Q: What does MEAM (force field) give for omega-titanium (under +3.6% shear between [112̄0] and [11̄00])?
A: The energy relative to the unstrained cell is 2.824 meV/atom and the shear stress is 1.416 GPa.

Q: What does GGA-PBEsol give for Ca₂MnBiO₆ (C2/m)?
A: The volume is 12.3 Å³ per atom.

Task: estimate the GGA-PBEsol result for Au₂Sb₃ (P6₃/mmc).
Answer: density of states within about 0.2 eV of the Fermi level 0.482 states/eV per atom, elastic constant C11 99.77 GPa, elastic constant C12 95.37 GPa, elastic constant C13 79.49 GPa, elastic constant C33 105.5 GPa and elastic constant C44 -4.20 GPa

Task: estimate the HSE result for Ga₄Al₂AsSb₅ (C2) ((001) plane strained biaxially by -1%) (remark: doubtful).
Answer: electron effective mass 0.16 electron masses

Task: estimate the PET-OMat-S (machine-learned potential) result for ordered YSc₀.₅In₀.₅N₂ (Pmm2).
Answer: lowest optical phonon at the zone centre (negative if imaginary) 77.84 cm⁻¹

Task: estimate the rev-vdW-DF2 result for SbI₅ (P1̄) (under 6 GPa pressure).
Answer: lattice constant a 6.877 Å, lattice constant b 6.948 Å, lattice constant c 9.261 Å, density 6.484 g/cm³, mean distance to the nearest neighbour 2.897 Å and mean distance from the Sb site to its 6 nearest neighbours 2.952 Å

Q: What does HSE give for AgAu₂Pb (Cmc2₁) (under biaxial strain of -2.25% in the (100) plane, other dimensions fixed)?
A: The density of states within about 0.2 eV of the Fermi level is 0.257 states/eV per atom, the energy relative to the unstrained cell is 13.06 meV/atom and the mean in-plane stress, positive in tension is -4.857 GPa.

Q: What does mBEEF give for MoPt₃Si₅ (P3m1)?
A: The density of states within about 0.2 eV of the Fermi level is 0.483 states/eV per atom.

Q: What does r²SCAN give for Mn₂NbB₄ (Immm)?
A: The density of states within about 0.2 eV of the Fermi level is 0.254 states/eV per atom, the spin polarisation near the Fermi level is -26.31 % and the largest spin moment on one atom is 2.344 μB.

Q: What does GGA-PBEsol give for Lu₃AlO (Pm3̄m)?
A: The bulk modulus is 99 GPa.

Task: estimate the SevenNet-l3i5 (machine-learned potential) result for V₂Cu₅Ni (P4̄m2).
Answer: formation energy 0.11 eV per atom

Q: What does r²SCAN-L give for SrMgAg₅ (I4̄m2) ((001) plane strained biaxially by +1%)?
A: The density of states within about 0.2 eV of the Fermi level is 0.378 states/eV per atom.

Q: What does HSE give for BaSrCaFeS6 (P42/mmc)?
A: The density of states within about 0.4 eV of the Fermi level is 0.276 states/eV per atom, the spin polarisation near the Fermi level is -39.81 % and the largest spin moment on one atom is 2.917 μB.

Q: What does r²SCAN give for β-CoGa?
A: The volume is 11.5 Å³ per atom.
In experiments on it, the volume is 11.98 Å³/atom (diffraction).

Q: What does WC give for La₂CuP₂O (C2/m)?
A: The density of states within about 0.4 eV of the Fermi level is 0.145 states/eV per atom.

Q: What does LDA give for PbAg₂IrF₈ (P2/m) (remark: doubtful: the smearing may have much effect on the result)?
A: The largest spin moment on one atom is 0.000 μB.

Q: What does vdW-DF3-opt2 give for Bi₂LaAlO₆ (R3)?
A: The volume is 14.4 Å³ per atom.

Q: What does r²SCAN give for spinel magnesium orthogermanate (under 7.5 GPa pressure)?
A: The volume is 9.6 Å³ per atom.
In the lab, Mg2GeO4 (Fd-3m) at ambient pressure shows a volume of 10.01 Å³/atom (diffraction).

Task: estimate the r²SCAN result for Zr₅Al₂Si₃ (R3̄m).
Answer: formation energy -0.47 eV per atom

Task: estimate the LDA result for NiSn (C2/m).
Answer: volume 15.7 Å³ per atom
As measured, NiSn (P63/mmc) has a volume of 18.18 Å³/atom (diffraction).

Task: estimate the r²SCAN result for Mg7Ga (P-6m2) (on the lattice of Mg7Sn) (remark: doubtful).
Answer: density of states within about 0.2 eV of the Fermi level 0.381 states/eV per atom

Task: estimate the SCAN result for ordered CuIn₀.₅Al₀.₅Se₂ (Ama2) (remark: doubtful: it includes the strain energy of another functional's geometry).
Answer: energy relative to the I-42m order 35.65 meV/atom

Q: What does rev-vdW-DF2 give for ordered W₀.₅Mo₀.₅S₂ (P6̄m2)?
A: The computed smallest direct gap is 1.512 eV.
Experimentally, W0.5Mo0.5S2 (alloy, P63/mmc) has a smallest direct gap of 1.92 eV (80 K, reflectance).

Q: What does SevenNet-l3i5 (machine-learned potential) give for Pt4Ni5 (I4/mmm) (-0.8% biaxial strain in the (001) plane)?
A: The volume is 13.0 Å³ per atom.